First-principles data

## SiMoO5 (C2/c)
HSE results
volumetric mass density: 3.805 g/cm^3
average nearest-neighbor distance: 1.693 angstrom
length of lattice vector a: 7.317 angstrom
b lattice parameter: 7.616 angstrom
unit-cell parameter c: 7.286 angstrom
β (conventional cell): 118.7 °

## yttrium niobium germanide YNbGe (P4/nmm)
r²SCAN results
volumetric mass density: 6.638 g/cm^3
average nearest-neighbor distance: 2.848 angstrom
length of lattice vector a: 4.037 angstrom
unit-cell parameter c: 7.812 angstrom
mean distance d_avg of the 9 nearest atoms from the Ge site: 2.909 angstrom

## HfW3Se4Te4 (Pmm2)
r²SCAN+rVV10 results
volumetric mass density: 8.882 g/cm^3
average nearest-neighbor distance: 2.619 angstrom
length of lattice vector a: 3.494 angstrom
b lattice parameter: 13.64 angstrom
unit-cell parameter c: 6.105 angstrom
mean distance d_avg of the 6 nearest atoms from the Hf site: 2.707 angstrom

## Sr2KSbO (P4/mmm)
r²SCAN results
volumetric mass density: 4.321 g/cm^3
average nearest-neighbor distance: 2.779 angstrom
length of lattice vector a: 5.137 angstrom
unit-cell parameter c: 5.128 angstrom
mean distance d_avg of the 2 nearest atoms from the K site: 2.564 angstrom

## CSi2 (C2/m)
r²SCAN results
volumetric mass density: 2.839 g/cm^3
average nearest-neighbor distance: 1.820 angstrom
length of lattice vector a: 11.22 angstrom
b lattice parameter: 3.248 angstrom
unit-cell parameter c: 4.851 angstrom
β (conventional cell): 115.6 °

## Sr4GeTe5 (I4/mmm)
r²SCAN results
volumetric mass density: 4.921 g/cm^3
average nearest-neighbor distance: 3.224 angstrom
length of lattice vector a: 4.660 angstrom
unit-cell parameter c: 32.98 angstrom
mean distance d_avg of the 6 nearest atoms from the Ge site: 3.238 angstrom

## Ti-Nb-Ir compound Ti2NbIr9 (P-3m1)
r²SCAN results
volumetric mass density: 18.28 g/cm^3
average nearest-neighbor distance: 2.729 angstrom
length of lattice vector a: 5.478 angstrom
unit-cell parameter c: 6.708 angstrom
mean bond length at the Ti site for 12-fold coordination: 2.736 angstrom
mean bond length at the Nb site for 12-fold coordination: 2.743 angstrom

## rubidium platinum telluride Rb2PtTe2 (Immm)
r²SCAN results
volumetric mass density: 5.831 g/cm^3
average nearest-neighbor distance: 3.056 angstrom
length of lattice vector a: 4.019 angstrom
b lattice parameter: 8.176 angstrom
unit-cell parameter c: 10.77 angstrom
mean distance d_avg of the 2 nearest atoms from the Te site: 2.661 angstrom

## manganese tantalum gallium carbide MnTaGaC (P-3m1)
r²SCAN results
volumetric mass density: 10.26 g/cm^3
average nearest-neighbor distance: 2.232 angstrom
length of lattice vector a: 3.027 angstrom
unit-cell parameter c: 12.96 angstrom
mean distance d_avg of the 3 nearest atoms from the Mn site: 2.011 angstrom

## CaCdC4N4S4 (C2)
HSE results
volumetric mass density: 2.139 g/cm^3
average nearest-neighbor distance: 1.476 angstrom
length of lattice vector a: 14.75 angstrom
b lattice parameter: 5.592 angstrom
unit-cell parameter c: 7.288 angstrom
mean distance d_avg of the 8 nearest atoms from the Cd site: 2.720 angstrom

## Hf-Al compound Hf2Al (I4/mcm)
r²SCAN results
volumetric mass density: 10.50 g/cm^3
average nearest-neighbor distance: 2.806 angstrom
length of lattice vector a: 6.808 angstrom
unit-cell parameter c: 5.238 angstrom
mean distance d_avg of the 10 nearest atoms from the Al site: 2.844 angstrom
experiment: density 10.283 g/cm³ (X-ray), a = 6.775 Å (polycrystal, X-ray powder diffraction)

## potassium lanthanum zirconium oxide KLaZr2O6 (Imm2)
HSE results
volumetric mass density: 5.466 g/cm^3
average nearest-neighbor distance: 2.165 angstrom
length of lattice vector a: 5.848 angstrom
b lattice parameter: 8.156 angstrom
unit-cell parameter c: 5.815 angstrom
mean distance d_avg of the 6 nearest atoms from the Zr site: 2.100 angstrom